compound; space group; system; theory; remark; result; experiment
InBa3O; Pm-3m; -; SevenNet-0 (machine-learned potential); without LO-TO splitting; maximum zone-center phonon frequency (no LO-TO splitting) 179 1/cm; -
InLaMg2Si; I4mm; -; PET-OMat-S (machine-learned potential); -; "arithmetic mean of the Voigt and Reuss shear moduli 32.57 GPa; Young's modulus E in the Hill approximation 81.71 GPa; C11 93.15 GPa; C12 35.67 GPa; C13 40.12 GPa; C33 81.11 GPa"; -
InZnAgTe2Se; P1; -; PET-OMAD-S (machine-learned potential); -; bulk modulus 46 GPa; -
MgSc2Se4; I-42m; -; HSE06; -; calculated minimum direct band gap 3.142 eV; MgSc2Se4 (Fd-3m): band gap 2.3 eV (powder, optical absorption)
BeZnSi2Bi4; I-4; -; PET-MAD-S 1.6 (machine-learned potential); -; softest optical mode frequency at q = 0 (negative if unstable) 48.57 1/cm; -
PtZnAs; F-43m; -; HSE03+SOC; without LO-TO splitting; maximum zone-center phonon frequency (no LO-TO splitting) 162 1/cm; -
Be2Ge2P3Sb; C2; -; PET-OMat-S (machine-learned potential); without LO-TO splitting; maximum zone-center phonon frequency (no LO-TO splitting) 572 1/cm; -
B3NP2; Imm2; -; v2-sregTM; -; calculated minimum direct band gap 1.205 eV; -
AlSb; F-43m; +2.4% biaxial strain in the (110) plane; PET-OMat-S (machine-learned potential); -; "κ_l,avg (300 K) 39.47 W/m·K; isotopically pure lattice thermal conductivity κ_pure at 300 K, averaged over x, y and z 41.49 W/m·K"; unstrained AlSb (cubic, F-43m): thermal conductivity 0.57 W/(cm K) (300 K)
BiTeF; P63mc; -2% biaxial strain in the (0001) plane; PBE0-1/3+SOC; -; "calculated minimum direct band gap 2.371 eV; E(ε) − E(0) 5.989 meV per atom; average in-plane normal stress (+ tensile, − compressive) -1.680 GPa"; -
AlIn3PAs3; P3m1; -; PBEsol; without LO-TO splitting; maximum zone-center phonon frequency (no LO-TO splitting) 357 1/cm; -
BiTa2K3O9; P-3m1; +1.5% biaxial strain in the (0001) plane; HSE06; -; softest optical mode frequency at q = 0 (negative if unstable) 117.3 1/cm; -
AlB4As5; R3m; -; LAK; doubtful: it includes the strain energy of another functional's geometry; ΔH_f -0.03 eV per atom; -
In4GaPd; P4/mmm; -; PBEsol; -; calculated band gap 0.00 eV; -
RbScC2S4O2; P-1; -; mBEEF; doubtful: it includes the strain energy of another functional's geometry; ΔH_f -1.16 eV per atom; -
CuTiSiP; P4/nmm; on the lattice of ZrCuSiP; r²SCAN; -; "phonon-induced electrical resistivity parallel to the basal plane at 300 K 25.13 uOhm cm; c-axis ρ_e-ph at 300 K 73.49 uOhm cm; electron-phonon coupling strength λ 0.259; electron mean free path at 300 K 8.899 nm"; -
CaAsO2Cl; P21/m; -; HSE06; -; calculated minimum direct band gap 5.425 eV; -
Zn2Cu2CaB; P4/mmm; on the lattice of CaRu2Zn2B; PBEsol; -; "DOS near E_F (about ±0.2 eV) 0.271 states/eV per atom; direction-averaged Drude plasma frequency 4.435 eV; intraband plasma energy for polarisation parallel to the basal plane 5.009 eV; c-axis Drude plasma frequency 2.971 eV; bulk resistivity × MFP, directional mean 18.65 10⁻¹⁶ Ω m²; bulk resistivity × MFP, basal plane 14.89 10⁻¹⁶ Ω m²"; -
Ga3RuZn2; R-3m; -; mBEEF; -; calculated band gap 0.00 eV; -
Al5CoLa; P4/mmm; at 4.5 GPa; M11-L; -; calculated band gap 0.00 eV; -
GaZnAu2La; F222; -; AM05; -; calculated band gap 0.00 eV; -
B2 CoSi; -; +1% uniaxial strain along [001]; LDA; -; magnetic moment per atom 0.11 μ_B/atom; -
SiO2; I41/amd; -; PBEsol; without LO-TO splitting; maximum zone-center phonon frequency (no LO-TO splitting) 917 1/cm; SiO2 (rutile (stishovite), P42/mnm): highest zone-centre phonon 967 cm⁻¹ (Raman scattering)
AlZn2Mo; P4/mmm; +3% shear strain between [100] and [001]; r²SCAN; without LO-TO splitting; maximum zone-center phonon frequency (no LO-TO splitting) 343 1/cm; -
Ta2Ca2BaO8; R3m; -; SevenNet-0 (machine-learned potential); -; mean atomic volume 16.4 Å³ per atom; -
SnAu2STe2; P3m1; on the lattice of In2SnSTe2; r²SCAN; doubtful: this method may have relaxed the cell to another structure than the given one; DOS near E_F (about ±0.2 eV) 0.619 states/eV per atom; -
MgSrO2; P4/nmm; -; PBEsol; doubtful; hole effective mass (harmonic mean over directions) 1.425 m_e; -
SrCaSn2Te3S; Pm; -; r²SCAN; -; "average bond length from Te to its 6 closest atoms 3.249 Å; average bond length from S to its 6 closest atoms 3.133 Å"; -
Cd2Mg5S7; R3m; -; MACE-MPA-0+D3(BJ) (machine-learned potential); -; mean atomic volume 23.2 Å³ per atom; -
ZnHg2MgCd2S6; Cm; -3% biaxial strain in the (001) plane, other dimensions held; AM05+U; -; calculated band gap 0.99 eV; -
BiPtBaO6; P312; -1% uniaxial strain along [11-20]; MACE-MPA-0 (machine-learned potential); without LO-TO splitting; maximum zone-center phonon frequency (no LO-TO splitting) 567 1/cm; -
Rb3TeF; Pm-3m; +3% biaxial strain in the (001) plane, other dimensions held; PBEsol; -; softest optical mode frequency at q = 0 (negative if unstable) 40.46 1/cm; -